- L10 AuCu (P4/mmm): PBEsol lattice constant a 2.824 Å, unit-cell edge length c 3.565 Å, D_calc 15.22 g/cm3, average nearest-neighbor distance ⟨dNN⟩ 2.677 Å, shortest Au–neighbor distance in the first coordination shell 2.677 Å, largest Au–ligand distance in the first coordination shell 2.824 Å [expt.: a = 2.8, c = 3.67 Å (X-ray diffraction); AuCu (tetra-auricupride, P4/mmm): density 15.03 g/cm³]